DFT results

Task: estimate the TM result for tetragonal Pb$_3$U [#123].
Answer: electronic DOS in a window of about ±0.4 eV centered on the Fermi energy 1.925 states/eV per atom and highest spin moment of any atom 2.460 μ_B
Experimentally, Pb3U (Pm-3m) has an ordered moment of 1.7 μB (for U, roughly).

Q: What does HSE06 give for cubic GeNi$_2$S$_4$ [#227] (remark: doubtful: the run may have ended in a false, metastable or unconverged electronic or spin state)?
A: The electronic DOS in a window of about ±0.4 eV centered on the Fermi energy is 0.566 states/eV per atom.

Q: What does PBEsol give for orthorhombic CoTa$_3$W$_2$ [#65]?
A: The electronic DOS in a window of about ±0.4 eV centered on the Fermi energy is 0.777 states/eV per atom, the spin polarization around the Fermi energy is 5.74 % and the highest spin moment of any atom is 0.808 μ_B.

Q: What does r2SCAN give for tetragonal BaNbO$_6$PbTi [#139] (at 3 GPa)?
A: The electronic DOS in a window of about ±0.4 eV centered on the Fermi energy is 0.232 states/eV per atom.

Q: What does GAM give for orthorhombic Cd$_5$FeZr$_6$ [#71]?
A: The electronic DOS in a window of about ±0.4 eV centered on the Fermi energy is 0.801 states/eV per atom.

Task: estimate the r2SCAN result for CrSbS2 [C2/m].
Answer: electronic DOS in a window of about ±0.4 eV centered on the Fermi energy 0.150 states/eV per atom and highest spin moment of any atom 2.840 μ_B

Task: estimate the r²SCAN+D3(BJ) result for Cu3Ga3Se4Te2 [Cm].
Answer: electronic DOS in a window of about ±0.4 eV centered on the Fermi energy 0.453 states/eV per atom

Q: What does r2SCAN give for SrV2Al9 [P6/mmm]?
A: The electronic DOS in a window of about ±0.4 eV centered on the Fermi energy is 0.447 states/eV per atom.

Q: What does PBEsol give for rhombohedral Cd$_2$Hg$_5$Te$_7$ [#166]?
A: The electronic DOS in a window of about ±0.4 eV centered on the Fermi energy is 0.476 states/eV per atom.

Task: estimate the r2SCAN result for orthorhombic AlFe$_{14}$Si [#65].
Answer: electronic DOS in a window of about ±0.4 eV centered on the Fermi energy 0.614 states/eV per atom, spin polarization around the Fermi energy -37.81 % and highest spin moment of any atom 2.831 μ_B

Task: estimate the PBEsol result for orthorhombic Al$_2$FeSc [#63] (no spin).
Answer: electronic DOS in a window of about ±0.4 eV centered on the Fermi energy 0.918 states/eV per atom and ΔE relative to the FM-initialized calculation 0.00 meV per Fe atom

Q: What does r2SCAN give for trigonal Ga$_3$Mn$_2$ [#164] (spins alternating (11-20) planes)?
A: The electronic DOS in a window of about ±0.4 eV centered on the Fermi energy is 0.573 states/eV per atom and the highest spin moment of any atom is 2.878 μ_B.

Task: estimate the LDA result for rhombohedral Al$_7$As$_2$N$_5$ [#160].
Answer: electronic DOS in a window of about ±0.4 eV centered on the Fermi energy 0.173 states/eV per atom

Task: estimate the PBEsol result for tetragonal CoCuRuTi$_3$ [#139] (-1.5% biaxial strain in the (001) plane).
Answer: electronic DOS in a window of about ±0.4 eV centered on the Fermi energy 0.943 states/eV per atom, spin polarization around the Fermi energy 7.94 %, highest spin moment of any atom 0.435 μ_B, E$_{strain}$ 4.297 meV/atom and direction-averaged in-plane stress σ$_{ip}$ (positive for tension) -3.300 GPa

Task: estimate the r2SCAN result for monoclinic C$_6$Hf$_5$Ta [#12].
Answer: electronic DOS in a window of about ±0.4 eV centered on the Fermi energy 0.151 states/eV per atom

Task: estimate the WC result for Co8Sn [I4/mmm] (spins ferromagnetic).
Answer: electronic DOS in a window of about ±0.4 eV centered on the Fermi energy 1.067 states/eV per atom, spin polarization around the Fermi energy -47.40 % and highest spin moment of any atom 1.463 μ_B